Within r²SCAN+rVV10, arsenic incorporated on the sulfur sublattice (As_S) (3-fold site) in rhombohedral PbHgS2 (R3m) (7.14% As doping) is found to have a calculated largest gap near E_F of 0.816 eV and a calculated E_gap (HOMO-LUMO) of 0.000 eV.
Within PW91, tin incorporated on the antimony sublattice (Sn_Sb) in rhombohedral Na3SbSeS3 (R3m) (sublattice concentration 1/4) is found to have a calculated largest gap near E_F of 1.677 eV and a calculated E_gap (HOMO-LUMO) of 0.000 eV.
Within HSE, a neutral tellurium monovacancy (V_Te) (site 3 of 5) in monoclinic Cd3Hg3STe5 (Cm) (supercell of 36 atoms) is found to have a calculated largest gap near E_F of 1.096 eV and a calculated E_gap (HOMO-LUMO) of 1.096 eV.
Bismuth incorporated on the titanium sublattice (Bi_Ti) in rhombohedral Mg2TiGeO6 (R3) (sublattice concentration 1/4) was studied in LDA, where its calculated largest gap near E_F equals 1.608 eV and its calculated E_gap (HOMO-LUMO) equals 0.107 eV.
P substituting for O (site 1 of 2) in SnSiO4 (C2221) (1 in 16) was studied in GGA-PBEsol, where its calculated largest gap near E_F equals 1.066 eV and its calculated E_gap (HOMO-LUMO) equals 1.066 eV.
Lanthanum incorporated on the scandium sublattice (La_Sc) in orthorhombic ScTaO4 (Pnc2) (sublattice concentration 1/4) was studied in HSE03, where its calculated largest gap near E_F equals 4.703 eV and its calculated E_gap (HOMO-LUMO) equals 4.703 eV.
Within PBE+D3(BJ), Cl substituting for S in WSSe (P-3m1) (1 in 8) is found to have a calculated largest gap near E_F of 0.570 eV and a calculated E_gap (HOMO-LUMO) of 0.000 eV. Experiment gives WSSe (P3m1) an optical gap of 1.9 eV (film, 1 layer, 0 K, photoluminescence).
Within r²SCAN, germanium incorporated on the aluminum sublattice (Ge_Al) (site 2 of 2) in tetragonal ZnAl2Se4 (I-4) (25% Ge doping) is found to have a calculated largest gap near E_F of 1.107 eV and a calculated E_gap (HOMO-LUMO) of 0.000 eV. In the lab, undoped ZnAl2Se4 (I-4) shows a band gap of 3.68 eV (single crystal, 10 K, direct, from A exciton series limit, E||c, excitonic reflection spectra).
A freestanding sheet of ordered GaTe0.5Se0.5 was studied in r²SCAN, where its calculated largest gap near E_F equals 1.711 eV and its calculated E_gap (HOMO-LUMO) equals 1.711 eV.
A neutral Li interstitial in Zr3HfO8 (Amm2) (24-atom cell) was studied in HSE, where its calculated largest gap near E_F equals 4.647 eV, its calculated E_gap (HOMO-LUMO) equals 0.482 eV, its total spin magnetic moment of the cell equals 0.988 μ_B and its maximum atom-resolved spin moment equals 0.136 μ_B.
MgCd4Se3Te2 (Cm) was studied in GGA-PBEsol, where its calculated largest gap near E_F equals 0.671 eV and its calculated E_gap (HOMO-LUMO) equals 0.671 eV.
Within HSE06@PBE, WMoS3Se (P3m1) is found to have a calculated largest gap near E_F of 1.158 eV and a calculated E_gap (HOMO-LUMO) of 1.158 eV.
Se substituting for N (site 2 of 2) in beta-Si3N4 (P63/m) (1 in 16) was studied in r²SCAN+D3(BJ), where its calculated largest gap near E_F equals 2.102 eV and its calculated E_gap (HOMO-LUMO) equals 0.000 eV. In experiments on undoped Si3N4 (amorphous), the band gap is 5.0 eV (approximate value).
open-framework Si (Si24) was studied in HSE06@PBE, where its calculated largest gap near E_F equals 1.003 eV and its calculated E_gap (HOMO-LUMO) equals 1.003 eV. Experimentally, it has a band gap of 1.3 eV (open-framework Si24, quasidirect).
A neutral Ba interstitial in rock-salt BaS (Fm-3m) (32-atom cell) was studied in GGA-PBE (remark: doubtful: the moment doesn't fit the electron count, so bands are partly filled on this k-mesh), where its calculated largest gap near E_F equals 2.149 eV and its calculated E_gap (HOMO-LUMO) equals 0.000 eV. As measured, undoped BaS (rock salt, Fm-3m) has a band gap of 3.8 eV (indirect).
Within r²SCAN, a neutral Te-on-Se antisite in TeSe2 (P43212) (24-atom cell) is found to have a calculated largest gap near E_F of 0.608 eV and a calculated E_gap (HOMO-LUMO) of 0.608 eV.